First-principles data

With DFT (PBE), we obtain for ordered Cd0.8Zn0.2Te (space group Imm2, #44) (-1.5% biaxial strain in the (001) plane) a mean atomic volume of 34.4 Å3/atom.
Calculations on Ge3HfO8 (space group C2/m, #12) with SevenNet-l3i5+D3(BJ) (machine-learned potential) yield a mean atomic volume of 10.3 Å3/atom.
Calculations on Ga3AsSb2 (space group Imm2, #44) (-0.8% uniaxial strain along [100]) with PET-OMAD-S (machine-learned potential) yield a mean atomic volume of 26.4 Å3/atom.
Calculations on AsSb3 (space group Cm) (+1% biaxial strain in the (100) plane) with DFT-LDA yield a mean atomic volume of 27.8 Å3/atom.
With rigid-ion Morse (force field), we obtain for ordered Ge0.75Si0.25O2 (space group P2/m, #10) a mean atomic volume of 9.1 Å3/atom.
Calculations on CdZnCl2Br2 (space group Cm) (+3% biaxial strain in the (100) plane, other dimensions held) with r2SCAN+D3(BJ) (remark: doubtful) yield a reciprocal of the direction-averaged inverse hole effective mass of 1.578 m₀.
With DFT (PBEsol), we obtain for a freestanding sheet of WTe2 (tungsten(IV) telluride) (-0.8% uniaxial strain in its plane, at right angles to a shortest lattice vector) a lowest optical-branch frequency at the BZ center (negative for an imaginary mode) of 122.1 cm-1.
Calculations on TaLi2Se2 (space group P-4m2, #115) with SevenNet-0 (machine-learned potential) yield a lowest optical-branch frequency at the BZ center (negative for an imaginary mode) of 60.59 cm-1.
With PET-MAD-S 1.6 (machine-learned potential), we obtain for RuAl (ruthenium monoaluminide) (space group P213, #198) an incompressibility of 186 GPa. Experimentally, RuAl (Pm-3m) has a bulk modulus of 208 GPa (polycrystal, experimental column of Table 8).
With DFT (PBEsol), we obtain for ZrVN2 (space group P4/mmm) (+2.25% uniaxial strain along [110]) a mean transverse strain ε_trans of -0.347 %.
Calculations on aphthitalite (NaK3S2O8) (+2.4% biaxial strain in the (10-10) plane, other dimensions held) with DFT (PBEsol) yield a strain energy per atom of 3.020 meV/atom and an avg. in-plane stress (+ = tension) of 1.700 GPa.
With DFT (PBE), we obtain for IrV3O6 (space group R3m) (remark: doubtful) a N(E) within ~0.2 eV of E_F of 0.556 states/eV per atom.
With GLLB-SC, we obtain for TiSiO4 (titanium orthosilicate) (space group I41md, #109) (+0.75% biaxial strain in the (100) plane) a computed VBM–CBM gap of 3.68 eV.
With GFN1-xTB (tight binding), we obtain for anatase titanium(IV) oxide (at 4 GPa) a computed VBM–CBM gap of 1.72 eV. In experiments on TiO2 (anatase, I41/amd) at ambient pressure, the band gap is 3.2 eV.
Calculations on rock-salt TaC (space group Fm-3m) with DFT-LDA yield an E_form of -0.68 eV atom⁻¹. As measured, it has a formation enthalpy of -146.4 kJ/mol (single crystal, 298 K).
Calculations on ordered Mg0.5Hg0.5S (space group R3m, #160) with r2SCAN meta-GGA (remark: without LO-TO splitting) yield a highest optical phonon frequency at Γ of 333 cm-1.